## CuGaS2 in P3m1
GGA-PBE results
volume: 19.7 Å³ per atom
experiment: CuGaS2 (I-42d): volume 18.75 Å³/atom (diffraction)

## AsSe in P-3m1
MACE-MPA-0+D3(BJ) (machine-learned potential) results
volume: 22.6 Å³ per atom
experiment: AsSe (P21/c): volume 26.63 Å³/atom (diffraction)

## hexagonal BN, +3% [0001] uniaxial strain
optB88-vdW results
volume: 9.3 Å³ per atom
experiment: unstrained BN (P63/mmc): volume 9.04 Å³/atom (diffraction)

## Zr2SnSiO8 in I-4m2, +2% equibiaxial strain in (001)
GGA-PBE results
volume: 12.8 Å³ per atom

## TiMoAl2 in P4/mmm
BLYP results
volume: 16.3 Å³ per atom

## Ag4CuNiSn2 in Pm, +1.6% equibiaxial strain in (100)
PET-OMat-S (machine-learned potential) results
volume: 17.7 Å³ per atom

## BC8 Ge
revPBE results
volume: 23.3 Å³ per atom
experiment: Ge (Fd-3m): volume 22.63 Å³/atom (298 K, diffraction)

## AgLi6BiO6 in R-3m
MACE-MPA-0 (machine-learned potential) results
volume: 11.0 Å³ per atom